Calculated properties

NaTlS (P4/nmm, #129), keeping the AgTlS lattice
functional: HSE06
calculated minimum direct energy gap: 2.214 eV

orthorhombic Cu$_{3}$Ge, biaxial ε$_{∥}$ = +1.5%, (001) plane
functional: r²SCAN
remark: without LO-TO splitting
ω$_{max}$(Γ): 226 cm-1

HfMoS3Te (P3m1)
functional: PBEsol
mean density of states in a window of roughly ±0.2 eV centred on E$_{F}$: 0.309 states/eV per atom

La$_{2}$YFe$_{3}$Si$_{6}$ (C2/m, #12)
functional: PBEsol
lowest optical phonon frequency at Γ (imaginary shown as negative): 104.6 cm-1

Co2AlGe2 (P-3m1)
functional: HSE06
volume: 13.0 Å³ per atom

TaVIr$_{6}$Al$_{4}$ (I4/mmm, #139), [001] axis strained uniaxially by +2.4%
functional: LDA
mean density of states in a window of roughly ±0.4 eV centred on E$_{F}$: 0.387 states/eV per atom

Si$_{2}$CGe (I$\bar{4}$2d, #122)
functional: PBEsol
calculated E$_{gap}$: 0.39 eV

TiCo$_{2}$Ga (Fm$\bar{3}$m, #225), biaxial ε$_{∥}$ = +4.5%, (001) plane
functional: WC
net magnetization: 0.22 μB per atom
expt.: unstrained TiCo2Ga (L2_1, Fm-3m): saturation moment per atom = 0.2 μB

CdIn$_{4}$P$_{4}$S (R3m, #160)
functional: WC
volume: 25.8 Å³ per atom

Pd$_{4}$Ni (I4/mmm, #139), [110] axis strained uniaxially by +2%
functional: PBEsol+SOC
mean density of states in a window of roughly ±0.2 eV centred on E$_{F}$: 1.652 states/eV per atom
highest spin moment of any atom: 0.863 μB
maximum absolute local orbital moment: 0.093 μB

RuTi$_{2}$ (I4/mmm, #139)
functional: r²SCAN
unit-cell edge length a: 3.075 angstrom
lattice parameter c: 9.626 angstrom
ρ: 7.180 g/cm^3
avg. NN distance r$_{NN}$: 2.642 angstrom
average distance from Ti to its 14 nearest neighbors: 2.893 angstrom

Ca4AuCu (I422)
functional: PBEsol
bulk modulus B$_{0}$: 35 GPa

Ti$_{4}$C$_{2}$GeZn (P$\bar{6}$m2, #187)
functional: HSE06
mean density of states in a window of roughly ±0.2 eV centred on E$_{F}$: 0.314 states/eV per atom

MgSe (P4$_{2}$/mnm, #136), biaxial ε$_{∥}$ = +1.6%, (100) plane
functional: evGW@r2SCAN
calculated minimum direct energy gap: 4.766 eV
expt.: unstrained MgSe (zincblende, F-43m): band gap = 4.0 eV

InSbO$_{3}$ (R3m, #160)
functional: HSE06
formation energy: -1.43 eV atom⁻¹

alpha-PtO$_{2}$ (P$\bar{3}$m1, #164)
functional: LDA+U
calculated E$_{gap}$: 1.34 eV
expt.: PtO2 (P-3m1): band gap = 1.8 eV (nanostructure, quoted from Jin et al.)

La2N (P4/mmm)
functional: TM
mean density of states in a window of roughly ±0.2 eV centred on E$_{F}$: 0.792 states/eV per atom
mean magnitude of the group velocity on the Fermi surface: 4.410 10⁵ m/s

Cs$_{2}$VF$_{4}$ (I4/mmm, #139)
functional: r²SCAN
unit-cell edge length a: 4.254 angstrom
lattice parameter c: 14.76 angstrom
ρ: 4.884 g/cm^3
avg. NN distance r$_{NN}$: 2.358 angstrom

Ga$_{4}$Al$_{3}$P$_{3}$Sb$_{4}$ (R3m, #160)
functional: PBEsol
volume: 25.0 Å³ per atom

ordered Li$_{3}$AuI$_{0.5}$Br$_{1.5}$ (C2, #5)
functional: r²SCAN
orientationally averaged effective hole mass (harmonic average): 0.726 m_0

Sr$_{2}$PbSnO$_{6}$ (P2$_{1}$/c, #14)
functional: MACE-MPA-0 (machine-learned potential)
Hill-averaged shear modulus G$_{H}$: 60.36 GPa
Young's modulus (Voigt–Reuss–Hill average): 155.9 GPa
Poisson's ratio from the Hill-averaged bulk and shear moduli: 0.291
aggregate compressional wave velocity V$_{P}$: 5.479 km s⁻¹
transverse wave speed c$_{T}$ in a polycrystalline solid: 2.975 km s⁻¹
θ$_{D}$^el: 404.9 K

alpha-KHF2 (I4/mcm)
functional: PBEsol
formation energy: -2.32 eV atom⁻¹
expt.: formation enthalpy = -927.7 kJ/mol (298.15 K)

TiRhIr2Al8 (P4/mmm)
functional: r²SCAN
mean density of states in a window of roughly ±0.4 eV centred on E$_{F}$: 0.421 states/eV per atom

TaHf$_{4}$VC$_{3}$ (P3m1, #156)
functional: PET-OMat-S (machine-learned potential)
remark: without LO-TO splitting
ω$_{max}$(Γ): 608 cm-1